Calculated properties

| compound | symmetry | system | theory | remark | result | measured |
|---|---|---|---|---|---|---|
| orthorhombic FeMnPtNi | Pmmm | - | PBEsol | - | lattice constant a 3.639 angstrom; cell parameter along the b axis 3.662 angstrom; c 3.679 angstrom; volumetric mass density 12.35 g/cm^3; average distance from each atom to its closest neighbor 2.581 angstrom; minimum distance from Ni to its nearest neighbors 2.581 angstrom | - |
| cubic Li3Bi | Fm-3m | - | r2SCAN | - | volume 18.6 A^3/atom | - |
| orthorhombic TaNiH | Amm2 | - | PBEsol | - | volume 9.9 A^3/atom | - |
| tetragonal Mn | I4/mmm | - | PBE | - | density of electronic states g(E) within roughly 0.4 eV on either side of the Fermi level 1.242 states/eV per atom; largest local spin magnetic moment μ_spin 1.877 μB | Mn (α-Mn, I-43m): ordered moment 1.78 μB (for Mn, second of four inequivalent moments) |
| KBi2 | Fd-3m | - | PBE | doubtful | formation energy per atom -0.29 eV atom⁻¹ | - |
| rhombohedral Cd2SeTe | R3m | - | PBEsol | - | frequency of the lowest Γ-point optical mode (negative values denote imaginary frequencies) 30.58 cm⁻¹ | - |
| monoclinic MgZnW2O8 | P2 | +2% biaxial strain in the (001) plane | PBE | without LO-TO splitting | highest Γ-point phonon frequency 862 cm⁻¹ | - |
| Sb | Pm-3m | - | r²SCAN+D3(BJ) | - | volume 28.8 A^3/atom | volume 31.55 Å³/atom (diffraction) |
| Ti4GaC2Bi | P-6m2 | +0.75% uniaxial strain along [0001] | RPBE | - | density of electronic states g(E) within roughly 0.2 eV on either side of the Fermi level 0.495 states/eV per atom; strain energy 0.244 meV/atom; uniaxial stress (tension positive) 1.324 GPa | - |
| monoclinic Al12Sb3PAs8 | Cm | +0.5% biaxial strain in the (001) plane | PBE | - | lattice constant a 13.75 angstrom; cell parameter along the b axis 12.45 angstrom; c 7.117 angstrom; volumetric mass density 3.655 g/cm^3; average distance from each atom to its closest neighbor 2.493 angstrom; minimum distance from P to its nearest neighbors 2.412 angstrom | - |
| hexagonal-diamond Ge | - | +2.4% biaxial strain in the (0001) plane, other dimensions held | GFN1-xTB (tight binding) | - | frequency of the lowest Γ-point optical mode (negative values denote imaginary frequencies) 51.15 cm⁻¹ | - |
| MnP-type NiSi | Pnma | - | CHGNet 0.3.0 (machine-learned potential) | doubtful: it relaxed to a cell whose proportions differ from the given one's by over 8% | frequency of the lowest Γ-point optical mode (negative values denote imaginary frequencies) 87.09 cm⁻¹ | - |
| TaNbWC3 | I4mm | - | PET-OMat-S (machine-learned potential) | - | formation energy per atom -0.30 eV atom⁻¹ | - |
| tetragonal NbP | I41md | -4.5% biaxial strain in the (100) plane | PBE | - | strain energy 65.27 meV/atom; average in-plane stress (σ_xx + σ_yy)/2 (tensile > 0) -15.12 GPa | - |
| tetragonal CoAgCu3 | I4mm | - | EAM (force field) | - | volume 13.1 A^3/atom | - |
| tetragonal Cr5B3 | I4/mcm | - | PBE | - | volume 9.2 A^3/atom | volume 9.18 Å³/atom (diffraction) |
| monoclinic NbVO5 | Cm | at 16 GPa | PBEsol | - | distance from O to its farthest first-shell neighbor 2.142 angstrom; ΔV/V_0 -8.683 % | - |
| monoclinic Mo4Se3Te5 | Pm | at 2 GPa | rev-vdW-DF2 | - | volume 22.8 A^3/atom | - |
| L10 NiFe | P4/mmm | - | SevenNet-0 (machine-learned potential) | - | volume 11.3 A^3/atom | volume 11.49 Å³/atom (diffraction) |
| B1 RbCl | - | - | r2SCAN | - | computed smallest direct gap 5.659 eV | band gap 8.5 eV (NaCl structure) |
| defect chalcopyrite HgGa2Se4 | I-4 | - | PBE+D3(BJ) | - | volume 25.7 A^3/atom | - |
| orthorhombic BN | Fmm2 | +2.4% uniaxial strain along [100], other dimensions held | HSE06 | - | computed E_g 4.66 eV | unstrained BN (phase not stated): band gap 6.4 eV (300 K, indirect) |
| SnBrI | - | 2D slab | PBEsol | - | average distance from each atom to its closest neighbor 3.039 angstrom; vertical distance between the top and bottom atoms 3.497 angstrom; lattice constant a 4.363 angstrom; average nearest-neighbor distance at the 6-coordinate Sn site 3.069 angstrom | - |
| monoclinic Ga5Al3As4Sb4 | Cm | +2% uniaxial strain along [100], other dimensions held | SevenNet-l3i5 (machine-learned potential) | - | strain energy 2.824 meV/atom; uniaxial stress (tension positive) 1.663 GPa | - |
| monoclinic RuCoPt2Si8 | P2/m | - | r2SCAN | doubtful: it includes the strain energy of another functional's geometry | formation energy per atom -0.41 eV atom⁻¹ | - |
| CsNaI2 | P-3m1 | - | MACE-MPA-0 (machine-learned potential) | - | volume 46.2 A^3/atom | - |
| monoclinic PdTeSe | C2/m | +1.5% uniaxial strain along [010] | PBE | - | density of electronic states g(E) within roughly 0.2 eV on either side of the Fermi level 0.458 states/eV per atom; strain energy 1.192 meV/atom; uniaxial stress (tension positive) 1.134 GPa | - |
| trigonal SrCdZnAs2 | P3m1 | - | PBEsol+U | without LO-TO splitting | highest Γ-point phonon frequency 193 cm⁻¹ | - |
| elpasolite Cs2LiLaCl6 | - | - | PBE | - | frequency of the lowest Γ-point optical mode (negative values denote imaginary frequencies) 17.36 cm⁻¹; average high-frequency dielectric constant 2.840 | - |
| hexagonal Mg2SbSe2 | P63/mmc | on the lattice of Mg2SbTe2 | LDA | doubtful | density of electronic states g(E) within roughly 0.2 eV on either side of the Fermi level 1.185 states/eV per atom | - |
| cubic RuAl | Pm-3m | on the lattice of NiAl | PBEsol | - | density of electronic states g(E) within roughly 0.2 eV on either side of the Fermi level 0.661 states/eV per atom; Voigt–Reuss–Hill shear modulus 163.5 GPa; isotropic Young's modulus in the Voigt–Reuss–Hill (VRH) scheme 425.2 GPa; elastic stiffness c11 520.4 GPa; elastic stiffness c12 271.2 GPa; elastic stiffness c44 196.2 GPa | unstrained RuAl (Pm-3m): shear modulus 106 GPa (polycrystal, experimental column of Table 8), Young's modulus 271 GPa (polycrystal, experimental column of Table 8) |
| Mg2SnSiO6 | R3 | +1.5% biaxial strain in the (0001) plane | PBEsol+D3(BJ) | - | computed E_g 3.40 eV | - |